| compound | space group | case | functional | remark | computed band gap [eV] | measured |
|---|---|---|---|---|---|---|
| Kr | #229 | - | SCAN | - | 8.0 | Kr (solid, Fm-3m): band gap 11.7 eV (from Wannier series limit, n=2 and 3 lines, optical exciton series) |
| Mn₂AlGaGe₂ | #74 | non-spin-polarized | DFT-HSE06 | - | 0.0 | - |
| KAuSe₂ | #127 | - | DFT-HSE06 | - | 1.7 | - |
| Mg2NiO3 | Immm | - | DFT-HSE06 | - | 5.2 | - |
| Al₂Ga₂S₅Se | #5 | (001) biaxial strain, ε = +1.5% | DFT-HSE06 | - | 2.1 | - |
| RhPtAg2Al4 | P4mm | - | PBEsol+SOC | - | 0.0 | - |
| HfZr2CoNi2Al3 | Amm2 | -2% biaxial strain in the (001) plane | DFT-HSE06 | - | 0.0 | - |
| CrBi₄Te₇ | #12 | +1.6% (010) biaxial strain, out-of-plane dimension fixed | DFT-r2SCAN | - | 0.0 | - |
| In₂BiAs | #115 | - | DFT-HSE06 | - | 0.0 | - |
| Mg₂Sc₂O₅ | #194 | - | DFT-r2SCAN | - | 3.3 | - |
| Pt5Ni2Si2Ge2 | P3m1 | - | DFT-r2SCAN | - | 0.0 | - |
| MgBeMn₂Te₄ | #8 | uniaxial [010] strain of +4.5%, laterally clamped | GW (G0W0 from r2SCAN) | - | 3.3 | - |
| tiemannite (HgSe) | - | - | SCAN0 | - | 0.4 | band gap 0.0 eV (zero-gap material) |
| MnNb₂O₆ | #136 | keeping the CuNb₂O₆ lattice | GW (G0W0 from r2SCAN) | - | 1.8 | - |
| Sc₄TaTiCo₆ | #139 | - | PBEsol+DMFT | - | 0.0 | - |
| SrPdSb₂O₆ | #146 | - | DFT-HSE06 | - | 1.5 | - |
| Pb₄SSe₂Te | #121 | - | DFT-PBEsol | - | 0.4 | - |
| tetragonal SrTiO3 | I4/mcm | -0.75% biaxial strain in the (110) plane | DFT-HSE06 | - | 3.4 | unstrained SrTiO3 (perovskite, I4/mcm): band gap 3.26 eV (single crystal, 3 K, optical absorption) |
| Fe₂Mn₃Pd₄ | #12 | - | HISS | not the ground state | 0.0 | - |
| HfIrSi5 | P4/mmm | - | DFT-PBEsol | - | 0.0 | - |
| InAlSbAs | #156 | - | SCAN | - | 0.2 | - |
| Ti₂CrCN₂ | #42 | under an applied pressure of 12 GPa | PBEsol+DMFT | - | 0.0 | - |
| Na4UO5 | I4/m | +0.75% uniaxial strain along [001] | DFT-HSE06 | - | 4.1 | - |
| CuZnScSe₃ | #8 | - | DFT-r2SCAN | - | 0.8 | - |
| Y2STeH2 | P-3m1 | on the lattice of La2STeH2 | MS1 | - | 2.1 | - |
| CaAu₂SiSe₄ | #23 | - | DFT-PBEsol | doubtful: it relaxed to a cell whose proportions differ from the given one's by over 8% | 0.8 | - |
| Sn₅SSe₃Te | #107 | - | HSE03 | doubtful: the gap is so narrow that the bands may be crossed or inverted | 0.1 | - |
| AlInS₃ | #160 | - | ωB97X | - | 7.4 | - |
| Sr₁₂Si₃GeO₄ | #6 | uniaxially strained by -1.5% along [001] | CAM-B3LYP | - | 3.1 | - |
| Sc₄SiSe₂S | #47 | - | HISS+SOC | - | 0.0 | - |
| AgAl₂S₄ | #111 | - | DFT (LDA) | - | 0.0 | - |
| MgPt₂Al | #123 | uniaxially strained by +1% along [001] | DFT-PBEsol | - | 0.0 | - |